First-principles data

La4LuO9Sc (space group Cm), F_O (site 7 of 9), 1-in-18 replacement | BLYP | total spin moment m_s of the cell 1 μ_B | largest single-site spin moment (m_max) 0.302 μ_B
ordered CdSe0.25Te0.75 (space group Pc), Cd_Te× (site 3 of 3), 32 atoms per supercell, pure elements as reference | r2SCAN (remark: doubtful: it includes the strain energy of another functional's geometry) | formation energy 2.92 eV
BaCaSb(100) surface (space group P4/nmm), film 12.3 angstroms in thickness | PBEsol | surface formation energy 0.50 J/m^2
FeB-type zirconium monogermanide(110) surface, film 3.4 angstroms in thickness | PET-OMat-S (machine-learned potential) | surface formation energy 1.48 J/m^2
CsCl-type MgTb | r2SCAN (remark: doubtful: the cells may be in different spin or electronic states, so their differences needn't come from the stated change) | electronic density of states near the Fermi level (within about 0.4 eV) 2.517 states/eV per atom | spin polarization near the Fermi level -66.40 % | largest single-site spin moment (m_max) 6.225 μ_B; vs expt.: ordered moment = 7.34 μB (for Tb, 4.2 K, neutron diffraction)
Mg3Se2Te (space group Cc) | PBEsol | electron effective mass 0.18 m_e
In2Ga6Se7S (space group Cm), sheet, 2 layers | r2SCAN+D3(BJ) | calculated bandgap 1.85 eV
martensitic Co2NbSn, V_Co× (site 1 of 2), 32 atoms per supercell, pure elements as reference | PBEsol | formation energy 0.25 eV
RbK2I3 (space group Immm), Cs substituting for K, 1 in 10 | r2SCAN | calculated largest energy gap near the Fermi level 4.493 eV | calculated electronic gap between occupied and empty levels 4.493 eV
Sc5GeS4, (110) film, about 12 Å thick ({210} on the underlying cubic axes), with Lu for the outermost Sc | HSEsol+SOC | calculated bandgap 0.00 eV
Sr2AuN (space group R-3m), (11-20) surface, 3.8 Å film | r2SCAN+SOC (remark: doubtful: it includes the strain energy of another functional's geometry) | surface formation energy 0.56 J/m^2
Fe3Ni2(100) surface (space group Pmna), film 6.0 angstroms in thickness | MEAM (force field) | surface formation energy 2.07 J/m^2